First-principles data

Crystal & Symmetry & Case & experiment & Functional & Remark & Result \\
\hline
B2 AuMg & - & - & volume = 17.31 Å³/atom (diffraction) & PET-OMat-S (machine-learned potential) & - & V/N 18.0 Å³ per atom \\
Hf2SSe3 & P-3m1 & P-3m1 order with 25% unlike pairs & - & PET-OMat-S+D3(BJ) (machine-learned potential) & - & isotropic shear modulus μ (Hill approximation) 27.43 GPa; polycrystalline Young's modulus (Hill) 66.65 GPa; total-energy difference E − E(ordered P3m1) 0.102 meV per atom \\
tetragonal lead titanium oxide & - & -1.5% uniaxial strain along [110] & - & revPBE & - & strain energy per atom 1.759 meV per atom; stress along the uniaxial loading direction (positive for tension) -2.526 GPa \\
SnGeS3Se & P1 & +3% biaxial strain in the (001) plane, other dimensions held & - & HSE06@PBE & - & calculated minimum vertical band gap 2.939 eV \\
tetragonal In2Ga2Al3P7 (indium gallium aluminum phosphide) & #119 & -3% uniaxial strain along [001] & - & GFN1-xTB (tight binding) & - & V/N 22.7 Å³ per atom \\
orthorhombic Pb2ZrSnO6 (lead zirconium tin oxide) & #25 & - & - & SevenNet-0 (machine-learned potential) & without LO-TO splitting & highest phonon wavenumber at q = 0 (without LO–TO splitting) 721 cm-1 \\
trigonal Mg3CdZn2O6 (magnesium cadmium zinc oxide) & #156 & at 2.5 GPa & - & DFT-PBEsol & - & (V − V0)/V0 -1.468 % \\
trigonal CaZnO2 (calcium zinc oxide) & #156 & -4.5% biaxial strain in the (11-20) plane & - & DFT (LDA) & - & total (electronic + ionic) dielectric constant 10.0 \\